We ran GGA-PBEsol on tetragonal InMn$_{2}$Rh$_{3}$ (space group P4/mmm, No. 123) (-0.8% axial strain in the [001] direction) and found that its volume is 14.3 Å³/atom.
When Fe2PtNiN (space group P4/mmm) (at 15 GPa) is calculated with rVV10, the volume is 10.9 Å³/atom.
When tetragonal La$_{5}$KS$_{8}$ (space group I$\bar{4}$, No. 82) is calculated with r²SCAN, the volume is 24.4 Å³/atom.
When cubic Mg$_{2}$GeSe$_{4}$ (space group Fd$\bar{3}$m, No. 227) (biaxially strained by +0.75% in the (001) plane) is calculated with r²SCAN, the volume is 23.2 Å³/atom.
When 3R-TaS2 (space group R3m) (+1% biaxial strain in the (0001) plane) is calculated with r2SCAN+D3(BJ), the volume is 19.8 Å³/atom. As measured, unstrained TaS2 (Fmm2) has a volume of 35.06 Å³/atom (diffraction).
We ran GGA-PBEsol on tetragonal Y$_{5}$SiSe$_{4}$ (space group I4/m, No. 87) and found that its volume is 23.3 Å³/atom.
We ran GGA-PBEsol on monoclinic Ba$_{2}$Ti$_{2}$SnO$_{8}$ (space group C2/m, No. 12) and found that its volume is 14.9 Å³/atom.
We ran r²SCAN on monoclinic Cs$_{2}$BaZn$_{2}$Se$_{4}$ (space group C2/m, No. 12) and found that its volume is 33.5 Å³/atom.
When tetragonal MgAgP (space group P4/nmm, No. 129) is calculated with HSE, the volume is 17.7 Å³/atom.
When hexagonal RhCu$_{7}$ (space group P$\bar{6}$m2, No. 187) (P = 10 GPa) is calculated with GFN1-xTB (tight binding), the volume is 13.7 Å³/atom.
We ran MACE-MPA-0 (machine-learned potential) on orthorhombic Y$_{3}$Cu$_{3}$AlIn$_{2}$ (space group Amm2, No. 38) (Amm2 configuration, 67% heteroatomic pairs) and found that its volume is 20.7 Å³/atom.
We ran MACE-MPA-0+D3(BJ) (machine-learned potential) on cubic Mg$_{2}$GeO$_{4}$ (space group Fd$\bar{3}$m, No. 227) (P = 10 GPa) and found that its volume is 9.7 Å³/atom. In experiments on Mg2GeO4 (Fd-3m) at ambient pressure, the volume is 10.01 Å³/atom (diffraction).
When orthorhombic InAl$_{5}$P$_{6}$ (space group C222, No. 21) (biaxially strained by -0.75% in the (001) plane) is calculated with GFN1-xTB (tight binding), the volume is 22.1 Å³/atom.
When tetragonal ordered Hg$_{0.2}$Cd$_{0.8}$Se (space group I$\bar{4}$, No. 82) is calculated with r2SCAN-L, the volume is 29.5 Å³/atom.
When rhombohedral Ge$_{7}$Si$_{2}$C (space group R3m, No. 160) (P = 12 GPa) is calculated with GGA-PBEsol, the volume is 17.7 Å³/atom.
We ran GGA-PBEsol on Tl2NiH4 (space group I4/mmm) and found that its volume is 13.0 Å³/atom.